Q: What does DFT (LDA) give for a (111) superlattice composed of the perovskites SrTiO₃ and SrZrO₃ (2 and 2 cation planes in turn, stress-free, space group Pc, pseudocubic axes a ≤ b ≤ c) (remark: not checked against measurements)?
A: The unit-cell dimension a is 3.950 Å, the cell parameter along the b axis is 3.963 Å, the cell parameter along the c axis is 3.963 Å, the formula-unit volume is 62.02 Å³, the average M–X–M angle between connected octahedra is 160.7 degrees and the maximum deviation of the cell angles from 90° is 0.2 degrees.

Task: estimate the DFT-PBEsol result for rock salt-type Al₀.₇₅Sc₀.₂₅N:Gd (2.08% of cations) (zero external stress, random alloy modelled by one Al₃₅Sc₁₂GdN₄₈ SQS) (remark: not checked against measurements).
Answer: a-axis length 4.198 Å

Q: What does DFT-PBEsol give for sodium- and yttrium-codoped wurtzite ZnO, with 4.17% and 4.17% of cation sites occupied, respectively (zero external stress, random alloy modelled by one Zn₄₄Na₂Y₂O₄₈ SQS) (remark: not checked against measurements)?
A: The a-axis length is 3.269 Å and the unit-cell edge c is 5.218 Å.

Task: estimate the DFT (LDA) result for wurtzite ZnO with Li on 16.7% of the cation sites and B on 16.7% of the cation sites (stress-free, one quasi-random Zn32Li8B8O48 cell) (remark: not checked against measurements).
Answer: a-axis length 3.093 Å and unit-cell edge c 4.942 Å

Q: What does DFT (LDA) give for strontium-doped HfO₂ in the polar Pca2_1 phase, Sr on 3.12% of cation sites with compensating V_O on 1.56% of O sites ((001) film, -3% epitaxial strain, one Hf₃₁SrO₆₃ SQS supercell) (remark: not checked against measurements)?
A: The a-axis length is 5.037 Å, the unit-cell edge b is 4.833 Å and the unit-cell edge c is 5.131 Å.

Task: estimate the r²SCAN+rVV10 result for Sr-doped layered hexagonal ZnO (8.33% of cation sites, layers held flat) (zero external stress, random alloy modelled by one Zn₄₄Sr₄O₄₈ SQS) (remark: not checked against measurements).
Answer: a-axis length 3.469 Å and unit-cell edge c 4.540 Å

Task: estimate the DFT (r2SCAN) result for layered hexagonal (held flat) GaN with Y on 16.7% of the cation sites (clamped to the wurtzite phase's (0001) plane at +2% biaxial strain, one quasi-random Ga40Y8N48 cell) (remark: not checked against measurements).
Answer: a-axis length 3.358 Å and unit-cell edge c 4.958 Å

Task: estimate the r²SCAN+rVV10 result for wurtzite GaN with Li on 8.33% of the cation sites and Si on 16.7% of the cation sites (stress-free, one quasi-random Ga36Si8Li4N48 cell) (remark: not checked against measurements).
Answer: a-axis length 3.136 Å and unit-cell edge c 5.105 Å

Task: estimate the DFT-PBEsol result for zincblende zinc selenide.
Answer: unit cell dimension a 5.640 Å
When it is measured, a = 5.666 Å (zincblende (B3)).

Q: What does r²SCAN+rVV10 give for the 180° domain boundary on (213̄0) in wurtzite Al₀.₅₈₃Ga₀.₄₁₇N (IDB* with kinks 2.5 u.c. apart, migration step = shift of the existing kinks, one random sample, N = 216 sites)?
A: The a (single domain) is 3.132 Å and the c_single-domain is 5.066 Å.

Q: What does r²SCAN+rVV10 give for Ruddlesden-Popper Sr₂TiO₄ in which potassium occupies 1 of the Sr sites and tantalum occupies 1 of the Ti sites in each 4-formula-unit cell (lowest arrangement found, stress-free, space group Pmm2, the ideal Ruddlesden-Popper cell's axes a ≤ b) (remark: not checked against measurements)?
A: The unit-cell dimension a is 3.904 Å, the cell parameter along the b axis is 3.904 Å, the cell parameter along the c axis is 12.637 Å, the formula-unit volume is 96.31 Å³, the average M–X–M angle between connected octahedra is 177.2 degrees and the maximum deviation of the cell angles from 90° is 0.1 degrees.

Q: What does DFT (r2SCAN) give for layered hexagonal (held flat) AlN with Ga on 8.33% of the cation sites (stress-free, one quasi-random Al44Ga4N48 cell)?
A: The a-axis length is 3.294 Å and the unit-cell edge c is 4.184 Å.

Task: estimate the r²SCAN+rVV10 result for perovskite-type SrZrO₃ ((110) epitaxial film at a biaxial misfit strain of 0%, P1̄ phase, pseudocubic axes chosen so that a ≤ b) (remark: not checked against measurements).
Answer: unit-cell dimension a 4.095 Å, cell parameter along the b axis 4.104 Å, cell parameter along the c axis 4.100 Å, formula-unit volume 68.91 Å³, average M–X–M angle between connected octahedra 155.7 degrees and maximum deviation of the cell angles from 90° 0.2 degrees

Task: estimate the DFT (r2SCAN) result for LaRu4Sb12 [Im-3].
Answer: unit cell dimension a 9.337 Å
As measured, it has a = 9.27 Å (filled skutterudite).

Q: What does DFT (r2SCAN) give for YCoGa₅ [P4/mmm, #123]?
A: The unit cell dimension a is 4.187 Å and the unit-cell edge length c is 6.764 Å.
Experimentally, YCoGa5 (P4/mmm) has a = 4.213, c = 6.793 Å (HoCoGa5-type tetragonal, single crystal, 296 K, single-crystal X-ray diffraction).

Q: What does hybrid DFT (HSE06) give for wurtzite GaN with Ca on 16.7% of the cation sites and Ge on 16.7% of the cation sites (stress-free, one quasi-random Ga32Ca8Ge8N48 cell) (remark: not checked against measurements)?
A: The a-axis length is 3.274 Å and the unit-cell edge c is 5.269 Å.

Q: What does hybrid DFT (HSE06) give for orthorhombic ZrO₂ (Pca21, No. 29) with 6.25% of its cations replaced by Sr, one (001) cation plane being filled before the adjacent one is started, and 3.12% of its O sites left vacant to balance the charge (fully relaxed Zr₃₀Sr₂O₆₂ supercell) (remark: not checked against measurements)?
A: The a-axis length is 5.271 Å, the unit-cell edge b is 5.085 Å and the unit-cell edge c is 5.132 Å.

Task: estimate the DFT (r2SCAN) result for ferroelectric orthorhombic (Pca2_1) Hf₀.₅Zr₀.₅O₂ with 1.56% uncompensated oxygen vacancies (per O site) ((001) film, +2% epitaxial strain, one Hf₁₆Zr₁₆O₆₃ SQS supercell) (remark: not checked against measurements).
Answer: a-axis length 5.369 Å, unit-cell edge b 5.153 Å and unit-cell edge c 5.014 Å

Q: What does DFT-PBEsol give for perovskite-type BaZrO₃ ((001) film at +1% biaxial strain, space group Fmmm, pseudocubic axes a ≤ b) (remark: not checked against measurements; its symmetry isn't settled)?
A: The unit-cell dimension a is 4.220 Å, the cell parameter along the b axis is 4.220 Å, the cell parameter along the c axis is 4.152 Å, the formula-unit volume is 73.93 Å³ and the average M–X–M angle between connected octahedra is 173.1 degrees.

Q: What does hybrid DFT (HSE06) give for magnesium- and niobium-codoped wurtzite GaN, with 4.17% and 2.08% of cation sites occupied, respectively (zero external stress, random alloy modelled by one Ga₄₅Mg₂NbN₄₈ SQS) (remark: not checked against measurements)?
A: The a-axis length is 3.198 Å and the unit-cell edge c is 5.186 Å.

Task: estimate the r²SCAN+rVV10 result for TiO₂ (rutile phase, 8-f.u. supercell, 1 Ti replaced with C) (stress-free, space group Cm, the ideal rutile cell's axes a ≤ b) (remark: not checked against measurements).
Answer: unit-cell dimension a 4.606 Å, cell parameter along the b axis 4.666 Å, cell parameter along the c axis 2.927 Å, formula-unit volume 31.45 Å³ and maximum deviation of the cell angles from 90° 1.1 degrees

Task: estimate the r²SCAN+rVV10 result for Sn-alloyed SrTiO₃ perovskite with 4 Sn on the Ti sublattice per 8 formula units (one SQS realization, cell and ions fully relaxed at 0 GPa, Cc, axes apc ≤ bpc ≤ cpc) (remark: not checked against measurements).
Answer: unit-cell dimension a 3.945 Å, cell parameter along the b axis 3.982 Å, cell parameter along the c axis 3.982 Å, formula-unit volume 62.54 Å³, average M–X–M angle between connected octahedra 165.6 degrees and maximum deviation of the cell angles from 90° 0.3 degrees

Task: estimate the hybrid DFT (HSE06) result for wurtzite Zn₀.₆₇Mg₀.₃₃O with 6.25% uncompensated vacancies on the oxygen sublattice (zero external stress, random alloy modelled by one Zn₃₂Mg₁₆O₄₅ SQS) (remark: not checked against measurements).
Answer: a-axis length 3.230 Å and unit-cell edge c 5.133 Å

Task: estimate the DFT-PBEsol result for wurtzite AlN doped with 16.7% Fe on the cation sites (zero external stress, random alloy modelled by one Al₄₀Fe₈N₄₈ SQS) (remark: not checked against measurements; an electronic state is unsure).
Answer: a-axis length 3.131 Å and unit-cell edge c 5.013 Å

Q: What does DFT-PBEsol give for Sb-doped zinc-blende GaN (4.17% of cations replaced) (zero external stress, random alloy modelled by one Ga₄₆Sb₂N₄₈ SQS) (remark: not checked against measurements)?
A: The a-axis length is 4.529 Å.

Task: estimate the hybrid DFT (HSE06) result for wurtzite AlN doped with 29.2% Sc on the cation sites (zero external stress, random alloy modelled by one Al₃₄Sc₁₄N₄₈ SQS).
Answer: a-axis length 3.240 Å and unit-cell edge c 5.003 Å

Task: estimate the r²SCAN+rVV10 result for wurtzite GaN with In on 16.7% of the cation sites ((0001) film at +1% biaxial strain, one quasi-random Ga40In8N48 cell) (remark: not checked against measurements).
Answer: a-axis length 3.269 Å and unit-cell edge c 5.231 Å

Task: estimate the DFT (r2SCAN) result for layered hexagonal (held flat) AlN with Y on 16.7% of the cation sites (clamped to the wurtzite phase's (0001) plane at +3% biaxial strain, one quasi-random Al40Y8N48 cell) (remark: not checked against measurements).
Answer: a-axis length 3.325 Å and unit-cell edge c 4.497 Å

Q: What does DFT (r2SCAN) give for Ca/Hf co-doped zinc-blende GaN (25% Ca and 25% Hf, as fractions of cation sites) (zero external stress, random alloy modelled by one Ga₂₄Ca₁₂Hf₁₂N₄₈ SQS) (remark: not checked against measurements)?
A: The a-axis length is 4.799 Å.

Task: estimate the r²SCAN+rVV10 result for rock salt AlN with Ca on 4.17% of the cation sites and Zr on 4.17% of the cation sites (stress-free, one quasi-random Al44Ca2Zr2N48 cell) (remark: not checked against measurements).
Answer: a-axis length 4.108 Å

Task: estimate the r²SCAN+rVV10 result for B-doped zinc-blende Al₀.₇₅Sc₀.₂₅N (8.33% of cations replaced) (zero external stress, random alloy modelled by one Al₃₂Sc₁₂B₄N₄₈ SQS) (remark: not checked against measurements).
Answer: a-axis length 4.449 Å

Task: estimate the DFT (r2SCAN) result for polar orthorhombic (Pca21) Hf0.5Zr0.5O2 with Al on 6.25% of the cation sites and compensating vacancies on 1.56% of the O sites (stress-free, one quasi-random Hf15Zr15Al2O63 cell) (remark: not checked against measurements).
Answer: a-axis length 5.261 Å, unit-cell edge b 5.030 Å and unit-cell edge c 5.065 Å